At the PET-OMat-S (machine-learned potential) level, ordered Ba₀.₅Sr₀.₅Si₂ [I4̄m2] shows a formation enthalpy of -0.3 eV per atom.

At the DFT-r2SCAN level, WGeSi(100) [Ibam] (film 4.0 angstroms in thickness) shows a workfunction of 4.9 eV.

According to DFT (LDA), a N substitutional on O (N_O) in rutile stannic oxide [P4₂/mnm] (biaxial ε∥ = +3% on (001), 25% N) has a unit-cell parameter a of 4.872 Å, a c-axis length of 3.191 Å, a doped-site bond distance d_avg, averaged over the 3 nearest neighbours of 2.106 Å and a volumetric strain based on volume per atom of 1.933 %.

At the HSE06@PBE level, the (010) surface of Ga5P2As3 [Cm] (3.9 Å film) shows a calculated Eg of 2.3 eV. Experiment gives bulk GaAs0.6P0.4 (alloy, F-43m) a band gap of 1.91 eV (300 K).

At the PBE+D3(BJ) level, a free-standing 2D crystal of 1T-tantalum(IV) sulfide [P3̄m1] (1L) shows a mean nearest-neighbour distance of 2.472 Å, a geometric thickness (center to center of the outermost atoms) of 3.090 Å and a unit-cell parameter a of 3.343 Å.

At the DFT-PBE level, a sheet of Hf4SeS3Te4 shows a formation enthalpy of -1.2 eV per atom.

At the DFT-PBE level, CaMgF₄(010) [Cmmm] (film 14.3 angstroms in thickness) shows a surface energy σ of 0.5 J m-2.

At the rev-vdW-DF2 level, a neutral O vacancy defect (Vac_O) in alpha-stannous oxide (32-atom host supercell) shows an electronic density of states near the Fermi level (within about 0.4 eV) of 0.067 states/eV per atom.

According to HSE06@PBE, ordered In₀.₅Ga₀.₅AlO₃(101̄0) [P3̄m1] (film 8.2 angstroms in thickness) has an ionization energy of 7.3 eV.

At the DFT-PBEsol level, a (101) thin film of copper(II) oxide (CuO) (roughly 8 Å in thickness, outermost O sites occupied by S) shows a mean nearest-neighbour distance of 1.942 Å, a geometric thickness (center to center of the outermost atoms) of 7.495 Å and a dNN between a substituted site and the rest of the film of 2.115 Å.

At the revPBE+D3(BJ) level, In₆Te₂Se₃S [Cm] shows a calculated direct gap Eg,dir of 0.421 eV.

According to PBE0, 2H-CuAlO2 [P63/mmc] has a calculated width of the largest electronic gap close to EF of 4.097 eV and a calculated energy separation between the highest filled and lowest empty states of 4.097 eV.

At the DFT (LDA) level, a neutral W vacancy defect (Vac_W) in tetragonal tungsten disilicide (27-atom host supercell) shows an electronic density of states near the Fermi level (within about 0.4 eV) of 0.159 states/eV per atom.

According to DFT-r2SCAN, a Ge substitutional on Al (Ge_Al) in ScInAl₂O₆ [P3̄m1] (1 out of 6) has a calculated width of the largest electronic gap close to EF of 2.884 eV and a calculated energy separation between the highest filled and lowest empty states of 0.000 eV.

According to DFT-PBEsol, a neutral Sb-on-Ga antisite defect (Sb_Ga) in ordered Ga₀.₅Al₀.₅P₀.₅Sb₀.₅ [Pmm2] (32-atom host supercell, chemical potentials taken from the elemental phases) has a ΔEf of 1.6 eV.

According to optB86b-vdW, a free-standing 2D crystal of GeBi₂Te₄ [R3̄m] (1L) has a cleavage energy Ecl of 0.4 J m-2.